Crystal & Space group & Case & Theory & Remark & Result & measured \\
\hline
HfTa2ZrSi4 & Pmm2 & - & LDA & - & volume 16.3 A^3/atom & - \\
Sn2Ge3C3 & Pm & - & PBE & - & volume 17.2 A^3/atom & - \\
zinc germanium nitride & R-3m & - & PBE & - & volume 9.9 A^3/atom & ZnGeN2 (Pna21): volume 11.40 Å³/atom (diffraction) \\
lutetium & P63/mmc & ε_biax = +1% in the (0001) plane & PET-OMAD-S (machine-learned potential) & - & energy relative to the unstrained structure 1.816 meV/atom; average in-plane stress (tensile positive) 1.058 GPa & - \\
WMoS2Se2 & P-6m2 & - & PBEsol+D3(BJ)-ATM & without LO-TO splitting & highest-frequency Γ mode without LO–TO splitting 432 1/cm & - \\
WPdGe & P-62m & - & SevenNet-0 (machine-learned potential) & - & lowest zone-center optical phonon frequency (negative if imaginary) -80.94 1/cm & - \\
MoReS3Te & P3m1 & - & r2SCAN+rVV10 & - & density of states N(E) averaged over approximately E_F ± 0.2 eV 0.351 states/eV per atom & - \\
InGaO3 & P63/mmc & ε_biax = +0.8% in the (0001) plane & r²SCAN & - & hole effective mass (harmonic mean over directions) 1.571 m_0; energy relative to the unstrained structure 1.459 meV/atom; average in-plane stress (tensile positive) 2.491 GPa & - \\
TiCoTe4 & P2/m & - & SevenNet-0 (machine-learned potential) & doubtful: it includes the strain energy of another functional's geometry & ΔE_f -0.45 eV atom⁻¹ & - \\
KTlAl2F8 & Cmmm & ε_biax = +2% in the (001) plane & PBEsol & - & volume 13.9 A^3/atom & - \\
WMoSi2C4 & P3m1 & P3m1 atomic arrangement with 40% mixed pairs & PBEsol & - & density of states N(E) averaged over approximately E_F ± 0.4 eV 0.419 states/eV per atom; total energy minus that of the P3m1 configuration in which 20% of pairs are unlike 100.3 meV/atom & - \\
BaHfTi2O7 & Imma & at p = 8 GPa & PBEsol & - & volume 11.6 A^3/atom & - \\
HfVN2 & Pmmn & - & PBEsol & - & density of states N(E) averaged over approximately E_F ± 0.2 eV 0.483 states/eV per atom & - \\
ZrHfO4 & P21/c & uniaxial [001] strain of -1.5% & MACE-MPA-0+D3(BJ) (machine-learned potential) & - & energy relative to the unstrained structure 1.509 meV/atom; axial stress under uniaxial loading (tensile positive) -2.454 GPa & - \\
Ru2NiAl3 & Pmmm & uniaxial [100] strain of +2.25%, laterally clamped & PET-MAD-S 1.6 (machine-learned potential) & - & energy relative to the unstrained structure 5.840 meV/atom; axial stress under uniaxial loading (tensile positive) 6.355 GPa & - \\
cubic perovskite potassium niobate & - & ε_biax = -1% in the (001) plane & PBEsol & - & ρ_calc 4.797 g/cm3; average nearest-neighbor distance ⟨d_NN⟩ 2.142 Å; shortest K–neighbor distance in the first coordination shell 2.790 Å; largest K–ligand distance in the first coordination shell 2.810 Å; out-of-plane strain normal to (001) 0.389 % & unstrained KNbO3 (cubic perovskite, Pm-3m): density 4.634 g/cm³ (calculated from crystal structure) \\
Ta3IrSi4 & Pm & - & PBEsol & - & average nearest-neighbor distance at the 3-coordinate Ir site 2.449 Å & - \\
CdI2-type hafnium diselenide & - & ε_biax = -2% in the (0001) plane & LDA & - & energy relative to the unstrained structure 9.035 meV/atom; average in-plane stress (tensile positive) -2.804 GPa & - \\
SnTi3Se8 & P-4 & - & PET-MAD-S 1.6 (machine-learned potential) & without LO-TO splitting & highest-frequency Γ mode without LO–TO splitting 342 1/cm & - \\
gallium nitride & P63/mmc & - & PBEsol & - & calculated minimum direct band gap 1.713 eV & GaN (wurtzite, P63mc): band gap 3.39 eV (298 K) \\
LiZn & R-3m & - & PBEsol & - & density of states N(E) averaged over approximately E_F ± 0.2 eV 0.333 states/eV per atom & - \\
Rh3Pb2Se2 & R-3m & - & PW91 & - & density of states N(E) averaged over approximately E_F ± 0.2 eV 0.466 states/eV per atom & - \\
tin monosulfide & Pnma & uniaxial [001] strain of -1% & PBEsol & - & lowest zone-center optical phonon frequency (negative if imaginary) 37.66 1/cm & - \\
MgAlSe2I & P2/m & - & PBE+D3(BJ) & - & hole effective mass (harmonic mean over directions) 0.733 m_0 & - \\
cubic PbHfO3 & Pm-3m & - & MACE-MPA-0 (machine-learned potential) & without LO-TO splitting & highest-frequency Γ mode without LO–TO splitting 529 1/cm & - \\
Ba2ZrTiO6 & Pmm2 & - & MACE-MPA-0 (machine-learned potential) & - & volume 14.5 A^3/atom & - \\
Au9HgSn2 & C2 & ε_biax = +3% in the (001) plane & r²SCAN & - & largest Sn–ligand distance in the first coordination shell 3.427 Å; out-of-plane strain normal to (001) -3.682 % & - \\
Eu3CrB7 & Cmcm & - & PBE+U & - & ΔE_f -0.07 eV atom⁻¹ & - \\
1T-SnSe2 & P-3m1 & -1% biaxial strain in the (0001) plane & GW (G0W0 from PBE) & - & calculated band gap 0.85 eV & unstrained SnSe2 (1T layered hexagonal (trigonal), P-3m1): band gap 1.0 eV (optical absorption) \\
PbSiCSn & P3m1 & - & PBEsol & - & density of states N(E) averaged over approximately E_F ± 0.2 eV 0.280 states/eV per atom & - \\
platinum & - & - & r²SCAN & - & density of states N(E) averaged over approximately E_F ± 0.2 eV 1.776 states/eV per atom; average band velocity magnitude at E_F 4.182 10⁵ m/s; G_H 57.80 GPa; Hill-averaged Young's modulus 161.6 GPa; second-order elastic constant C11 320.6 GPa; second-order elastic constant C12 236.0 GPa & shear modulus 61 GPa (fcc), Young's modulus 165 GPa (298 K), C11 347 GPa (cubic, single crystal, 298 K), C12 250.7 GPa (fcc, 298 K) \\
ferroelectric lithium niobate & - & uniaxial [11-20] strain of +1% & HSE06@PBE & - & calculated minimum direct band gap 5.426 eV & unstrained LiNbO3 (R3c): smallest direct gap 3.9 eV (single crystal, 298 K, direct transition) \\